First-principles data

Cu3Au-type Pt₃Sc by DFT-r2SCAN => volume 15.7 Å³/atom; vs expt.: volume = 15.45 Å³/atom (diffraction)
ZrGeTe₄ (Cmc2₁, no. 36) by DFT-HSE06 => volume 31.7 Å³/atom; vs expt.: volume = 29.04 Å³/atom (150 K, diffraction)